| Compound | Symmetry | System | measured | Functional | Result |
|---|---|---|---|---|---|
| Ba2Bi2O2Se3 | C2/m | - | Ba2Bi2O2Se3 (P21/c): volume 26.45 Å³/atom (295 K, diffraction) | DFT (r2SCAN) | atomic volume 27 A^3/atom |
| KTaB2O6 | Pna21 | - | - | r²SCAN, of the electrons alone, at long wavelengths | birefringence Δn 0.037; index of refraction 1.775 |
| 2H-SrNiO3 | - | - | - | r²SCAN, of the electrons alone, at long wavelengths | index of refraction 2.390; birefringence Δn 0.707 |
| MoP4 | C2/c | - | - | DFT (r2SCAN) | plasmonic FOM (−Re ε/Im ε) at 532 nm 0.00; reflectivity R(λ = 532 nm) 43 %; light transmittance τv of a layer of thickness 10 nm under daylight illumination 30 % |
| SrAs2 | P21/m | - | - | hybrid DFT (HSE06) | density ρ 5.09 g/cm^3 |
| LiTl2 | I4/mmm | - | - | isotropic Eliashberg theory in r²SCAN | isotropic Migdal–Eliashberg critical temperature 3.1 K |
| LiBiSe2 | P3m1 | - | - | DFT (r2SCAN) | magnetic moment 0.0 μB per atom |
| Th3Ru | I-42m | - | - | r²SCAN, from the optical spectrum | intraband plasma frequency 2.38 eV |
| Na2CdF4 | I-42d | - | - | r²SCAN, of the electrons alone, at long wavelengths | index of refraction 1.498; birefringence Δn 0.024 |
| ordered K0.25Li0.75NbO3 | R3 | - | - | at 0 K, r²SCAN+rVV10 | max. clamped EO coefficient rij 57.78 pm/V; clamped n³r along the optimal direction 690.8 pm/V; maximum ratio of clamped n³r to the dielectric constant in the field direction 10.80 pm/V |
| SrAcTi2O6 | Fm-3m | - | - | DFT (r2SCAN) | atomic volume 12 A^3/atom |
| NaReO2F4 | P-421m | - | - | r²SCAN+rVV10 with independent particles and HSE06's gap, at 589 nm | Δn at 589 nm (for hν < direct Eg) 0.025; refractive index at 589 nm (for photon energies below the direct gap) 1.75 |
| takedaite (Ca3(BO3)2) | - | - | - | r²SCAN+rVV10 | electron DOS mass 0.56 m_0; electron effective mass in the lightest direction 0.39 m_0; maximum directional electron effective mass 0.69 m_0; energy separation to the next conduction band at the CBM 0.98 eV; hole density-of-states effective mass 4.28 m_0; lowest hole effective mass in any crystal direction 1.28 m_0 |
| CaAlSnN3 | R3m | - | - | DD-RSH-CAM with spin-orbit coupling | calculated bandgap energy 3.4 eV |
| olivine-type BeAl2O4 | - | - | - | DFT (r2SCAN) | magnetic moment 0.0 μB per atom |
| AgSb2Se3Cl | C2/m | - | - | r²SCAN+rVV10 | density ρ 5.57 g/cm^3; signed distance to the hull of all other phases (positive above) 36 meV/atom; crystal binding energy relative to isolated atoms 2.97 eV per atom |
| LiZnSi | F-43m | - | - | anisotropic Eliashberg theory in PBEsol | anisotropic Eliashberg Tc 1.0 K |
| Li3SbS3 | R3c | - | - | hybrid DFT (HSE06) | calculated Eg (direct) 3.38 eV |
| PbBi2O4 | Cmc21 | - | - | DFT-PBE | magnetic moment 0.0 μB per atom |
| Ba2CeO4 | Pbam | temperature: 300 | - | Boltzmann equation in PET-OMat, on a structure that the potential relaxed and DFT didn't | direction-averaged lattice thermal conductivity at 300 K from the phonon BTE with a machine-learning interatomic potential 3.45 W m-1 K-1; BTE-calculated κ_latt in the direction of easiest heat flow at 300 K (ML interatomic potential) 4.33 W m-1 K-1; κL along the lowest-κ direction at 300 K (MLIP, BTE) 2.98 W m-1 K-1; ratio of κL along the most conductive direction to that along the least conductive at 300 K (Boltzmann transport, ML interatomic potential) 1.45; mean lattice contribution to the thermal conductivity at 300 K with all elements monoisotopic (Boltzmann equation, machine-learnt potential) 3.46 W m-1 K-1; average phonon linewidth as a percentage of frequency at 300 K from a BTE calculation with a machine learning potential (MLP) 4.1 % |
| LiCdInO3 | C2/m | - | - | DFT (r2SCAN) | magnetic moment 0.0 μB per atom |
| Li3N | P6/mmm | - | density 1.27 g/cm³ (hexagonal, 298 K) | DFT (r2SCAN) | density ρ 1.33 g/cm^3; signed distance to the hull of all other phases (positive above) -252 meV/atom; crystal binding energy relative to isolated atoms 2.83 eV per atom |
| Cd3IBr5 | P31m | - | - | HSE06 with spin-orbit coupling | HSE06 single-axis weight of the spin polarisation at the bottom of the conduction band 50 %; HSE06 spin splitting at the conduction band minimum 0.000 meV; bandgap calculated using HSE06 with SOC 3.56 eV; HSE06 spin-splitting energy ΔE at the VBM 0.000 meV; HSE06 conduction-band-edge Rashba constant 0.09 eV Å; Rashba parameter at the valence band maximum (HSE06) 0.03 eV Å |
| KLi2As | Pmmn | - | - | DFT (r2SCAN) | formation enthalpy -0.7 eV per atom |